DFT results

| Crystal | Space group | System | Functional | Volume [Å³ per atom] | measured |
|---|---|---|---|---|---|
| Heusler MgPd$_{2}$In | - | - | DFT (LDA) | 15.8 | - |
| ZnTe | F-43m | - | AM05 | 28.2 | volume 28.08 Å³/atom (diffraction) |
| La$_{2}$MnSiO$_{6}$ | #123 | - | DFT-PBEsol | 11.0 | - |
| BaSrZr$_{2}$O$_{6}$ | #123 | - | DFT-PBEsol | 14.3 | - |
| Gd$_{2}$SeP | #166 | +0.5% biaxial strain in the (0001) plane | DFT-PBEsol | 23.4 | - |
| Pt$_{3}$CoGeSi$_{3}$ | #6 | -1% biaxial strain in the (001) plane | DFT-PBEsol | 14.2 | - |
| CaGa$_{2}$ | #191 | - | PBE+D3(BJ) | 21.1 | - |
| K$_{2}$AgVSe$_{4}$ | #70 | - | SevenNet-0 (machine-learned potential) | 30.5 | volume 28.67 Å³/atom (diffraction) |
| TaVO5 | I4mm | - | PET-OMAD-S (machine-learned potential) | 16.9 | TaVO5 (Pnma): volume 16.19 Å³/atom (diffraction) |
| SnSi$_{5}$ | #156 | - | DFT (LDA) | 21.8 | - |
| Ga$_{6}$AlSb$_{2}$As$_{5}$ | #8 | - | PET-OMAD-S (machine-learned potential) | 24.3 | - |
| BiAlO$_{3}$ | #160 | +1% biaxial strain in the (0001) plane | DFT (LDA) | 10.8 | - |